DFT results

At the PBEsol level, YPd2AlGa2 (P-3m1) (lattice parameters set to YPd2ZnGa2 values) shows a calculated bandgap of 0.00 eV.

At the B3PW91 level, SrPH (R3m) shows a calculated bandgap of 2.12 eV.

According to HISS, CoAuBi3 (P21/m) has a calculated bandgap of 0.00 eV.

According to r2SCAN, tetragonal SiS2 (I-42d) (+1.6% biaxial strain in the (001) plane, other dimensions held) has a calculated bandgap of 3.69 eV.

According to rev-vdW-DF2, LiScAgAl (I-4m2) has a calculated bandgap of 0.00 eV.

At the HISS level, BrF5 (Cmc21) shows a calculated bandgap of 6.06 eV.

At the PBEsol level, AlO (I4/mmm) shows a calculated bandgap of 2.63 eV.

At the HSE06 level, K4BrCl3 (Imm2) shows a calculated bandgap of 5.69 eV.

According to DD-r²SCANH, Ca6GeO8 (Fm-3m) has a calculated bandgap of 5.77 eV.

At the HSE06 level, ScAlN2 (I41/amd) shows a calculated bandgap of 2.11 eV.

According to r2SCAN, hexagonal CsMgCl3 has a calculated bandgap of 6.11 eV. Measurements on CsMgCl3 (P63/mmc) find a band gap of 8.5 eV.

According to HSE06, NbRhBi (F-43m) has a calculated bandgap of 0.00 eV.

According to MGGAC, LaSe2 (C2/m) has a calculated bandgap of 1.97 eV. As measured, LaSe2 (P21/c) has a band gap of 1.06 eV (film, optical transmission).

According to TM, Ti (Pm-3n) has a calculated bandgap of 0.00 eV. In experiments on Ti (P63/mmc), the band gap is 0 eV (a metal, no gap).

According to optB88-vdW, MgTa2O6 (P42/mnm) (-0.8% axial strain in the [110] direction) has a calculated bandgap of 2.98 eV. As measured, unstrained MgTa2O6 (P42/mnm) has a band gap of 4.28 eV (absorption edge in optical transmission).

At the HISS level, ZrSi2C3 (P3m1) shows a calculated bandgap of 1.65 eV.